Simulation summary

Calculations on GeSi3O8 (space group C2/m) (+1.5% biaxial strain in the (100) plane) with SevenNet-l3i5 (machine-learned potential) yield a volume of 9 Å³ per atom. When PVO4 (Cmcm) is measured, the volume is 10.65 Å³/atom (diffraction). With DFT (LDA), we obtain for PVO4 (space group Cmmm) (remark: not the ground state) a volume of 8 Å³ per atom. Calculations on AlGa<sub>3</sub>N<sub>4</sub> (space group Pm, no. 6) (-1.5% biaxial strain in the (001) plane) with DFT (PBE) yield a volume of 11 Å³ per atom. With WC, we obtain for Be<sub>3</sub>HgS<sub>2</sub>Se<sub>2</sub> (space group P3m1, no. 156) a volume of 18 Å³ per atom. With DFT (PBEsol), we obtain for Al<sub>2</sub>InSb<sub>3</sub> (space group P3m1, no. 156) a volume of 31 Å³ per atom. Experimentally, unstrained In2Pt (Fm-3m) has a volume of 21.48 Å³/atom (diffraction). Calculations on fluorite-type In<sub>2</sub>Pt (+1% biaxial strain in the (001) plane) with DFT (PBE) yield a volume of 23 Å³ per atom. With DFT (PBEsol), we obtain for monoclinic cobalt diantimonide (space group P2<sub>1</sub>/c, no. 14) (+1.2% uniaxial strain along [100]) a volume of 20 Å³ per atom. With SevenNet-0 (machine-learned potential), we obtain for ZnAlInO<sub>4</sub> (space group R3m, no. 160) (+1% biaxial strain in the (0001) plane) a volume of 12 Å³ per atom. Calculations on W<sub>2</sub>NbTa (space group C2/m, no. 12) (C2/m order with 67% unlike pairs) with PET-MAD-S 1.6 (machine-learned potential) yield a volume of 17 Å³ per atom. Experiment gives unstrained BPO4 (P3121) a volume of 9.48 Å³/atom (diffraction). With PET-MAD-S 1.6 (machine-learned potential), we obtain for boron phosphate (space group P1, no. 1) (-1% biaxial strain in the (001) plane) a volume of 10 Å³ per atom. Experimentally, WO3 (P6/mmm) has a volume of 14.99 Å³/atom (diffraction). Calculations on hexagonal tungsten trioxide (space group P6/mmm, no. 191) with DFT (PBE) yield a volume of 15 Å³ per atom. Calculations on ZnHgCdS<sub>3</sub> (space group Imm2, no. 44) with SevenNet-l3i5 (machine-learned potential) yield a volume of 24 Å³ per atom. Calculations on Sn<sub>2</sub>ZnPb<sub>2</sub>Te<sub>5</sub> (space group P4mm, no. 99) with PET-MAD-S 1.6 (machine-learned potential) yield a volume of 31 Å³ per atom. With PET-OMAD-S (machine-learned potential), we obtain for NbTaSi4 (space group F222) a volume of 14 Å³ per atom. In the lab, SiO2 (C2/c) shows a volume of 11.38 Å³/atom (diffraction). Calculations on coesite (silica) (space group C2/c, no. 15) with DFT (PBE) yield a volume of 12 Å³ per atom. Calculations on Ti<sub>2</sub>ZrHfO<sub>8</sub> (space group Pm, no. 6) (+1% biaxial strain in the (001) plane) with DFT (PBE) yield a volume of 12 Å³ per atom.